Simulation summary

compound & space group & case & measured & theory & calculated band gap [eV] \\
\hline
KRbIn2As2O & Cm & - & - & RS-DDH & 1.63 \\
orthorhombic Ti-Ir-Rh-Pt compound TiIrRhPt & No. 47 & - & - & HSEsol & 0.00 \\
monoclinic Mo$_3$C$_2$ (molybdenum carbide) & No. 12 & - & Mo3C2 (complex hexagonal, P63/mmc): band gap = 0 eV (a metal, no gap) & r²SCAN & 0.00 \\
orthorhombic Pt-Pd compound Pt$_5$Pd & No. 65 & - & - & PBEsol & 0.00 \\
tetragonal Gd-Ir-Ga compound GdIr$_2$Ga$_2$ & No. 139 & uniaxial strain ε = -1% along [001] & - & r²SCAN & 0.00 \\
trigonal Pd-Ag-Cu compound Pd$_3$AgCu$_2$ & No. 164 & shear strain of +3.6% between the [11$\bar{2}$0] and [0001] directions & - & vdW-DF-cx & 0.00 \\
rhombohedral CdSe$_2$Te$_3$Zn$_4$ & No. 160 & uniaxial strain ε = -2% along [1$\bar{1}$00] & - & HISS+SOC & 1.11 \\
trigonal Be$_3$HgS$_3$Se & No. 156 & - & - & HSE06 & 2.16 \\
rhombohedral LiSeTeY & No. 160 & - & - & HSE06 & 1.82 \\
Mg2Zn2S3Se & Cmm2 & - & - & revTPSS & 2.47 \\
Cu2Zn3 & R-3m & on the lattice of Pd2Zn3 & - & HISS & 0.00 \\
Cd2HgSeTe2 & Imm2 & - & - & r2SCAN0 & 1.58 \\
orthorhombic CNRb & No. 59 & - & - & HSE06 & 6.92 \\
Zn2HgBeS4 & R3m, No. 160 & +1.5% uniaxial strain along [1-100] & - & DD-RSH-CAM & 2.45 \\
Pd2InHf & P4/mmm & on the lattice of Pd2InAl & unstrained Pd2InHf (Heusler, Fm-3m): band gap = 0 eV (a metal, no gap) & r²SCAN & 0.00 \\
tetragonal CuOTeY & No. 129 & - & - & HSE06 & 2.19 \\
hexagonal C$_2$NbSi & No. 186 & - & - & HSE06 & 0.00 \\
trigonal At$_3$CsRb$_2$ & No. 164 & - & - & rSCAN & 3.49 \\
tetragonal YFe$_2$Ga$_2$C (yttrium iron gallium carbide) & No. 123 & ε$_{biax}$ = -1.5% in the (001) plane & - & HSE06 & 0.00 \\
tetragonal PbSeSn$_4$Te$_4$ & No. 107 & ε$_{biax}$ = +1% in the (100) plane & - & HSE06 & 0.33 \\
monoclinic CsPbRbS$_4$Th & No. 10 & - & - & B1WC & 2.74 \\
fergusonite LaNbO4 & C2/c & - & band gap = 4.35 eV (monoclinic fergusonite, powder, UV-vis diffuse reflectance) & mTASK & 4.88 \\
rhombohedral Mg$_2$Pb$_2$SnS$_5$ (magnesium lead tin sulfide) & No. 160 & uniaxial ε_[0001] = +2.4%, ε$_⊥$ = 0 & - & HSE06 & 0.73 \\
cubic Y$_6$LuScO$_2$ (yttrium lutetium scandium oxide) & No. 225 & - & - & HSEsol & 0.00 \\